We ran hybrid DFT (HSE06) on the BiMnSe3 (010) surface (No. 11) (3.6 Å film) (remark: doubtful) and found that its electron affinity is 5.02 eV. We ran optPBE-vdW on a neutral lanthanum-on-zinc antisite defect (La_Zn) (4-fold site) in LaZn3Si (No. 107) (25-atom cell) and found that its density of states within about 0.4 eV of the Fermi level is 0.365 states/eV per atom. When La3SmN4 (No. 221) is calculated with r2SCAN+SOC, the largest spin moment on one atom is 5.007 μB and the largest orbital moment on one atom, in size is 0.850 μB. We ran DFT (PBEsol) on Cs2AgAuCl2Br4 (No. 139) and found that its volume is 31.4 Å³ per atom. We ran DFT (r2SCAN) on Hf2Ti2VN5 (No. 166) and found that its density of states within about 0.4 eV of the Fermi level is 0.460 states/eV per atom. When undoped Mg0.25Zn0.75Te (alloy, F-43m) is measured, the band gap is 2.4 eV (UV-vis-NIR transmittance). We ran HSE12s on cadmium incorporated on the zinc sublattice (Cd_Zn) (site 1 of 2) in ordered Mg0.25Zn0.75Te (No. 38) (8.33% Cd) and found that its calculated widest gap near the Fermi level is 2.235 eV and its calculated gap between filled and empty levels is 2.235 eV. We ran DFT (PBEsol) on In substituting for Si in orthorhombic Ba2SiO4 (Pnma) (1 in 4) and found that its net spin moment of the cell is 0.999 μB and its largest spin moment on one atom is 0.361 μB. We ran GW (G₀W₀@r2SCAN) on the ScNbCo2Sb2 (010) surface (No. 31) (8.4 Å film) (remark: doubtful: the gap is so narrow that the bands may be crossed or inverted) and found that its calculated band gap is 0.13 eV. When a neutral O interstitial in Hf2Rh6C (Fm-3m) (36-atom cell) is calculated with mBEEF, the density of states within about 0.4 eV of the Fermi level is 0.558 states/eV per atom. When a neutral vacant oxygen site (Va_O) (next to 1 In, 1 Mo and 1 Sb) in MoIn2SbO8 (No. 65) (24-atom cell, from the pure elements) is calculated with DFT (LDA) (remark: not the ground state; doubtful: it includes the strain energy of another functional's geometry), the formation energy is 3.33 eV. We ran DFT (PBEsol) on Gd substituting for Rh in Rh (Fm-3m) (1 in 27) and found that its density of states within about 0.4 eV of the Fermi level is 1.377 states/eV per atom, its spin polarisation near the Fermi level is 0.42 %, its net spin moment of the cell is 6.715 μB and its largest spin moment on one atom is 6.830 μB. When Cr4GeC2P (No. 187) is calculated with hybrid DFT (HSE06), the density of states within about 0.4 eV of the Fermi level is 0.247 states/eV per atom, the spin polarisation near the Fermi level is -2.29 % and the largest spin moment on one atom is 2.600 μB.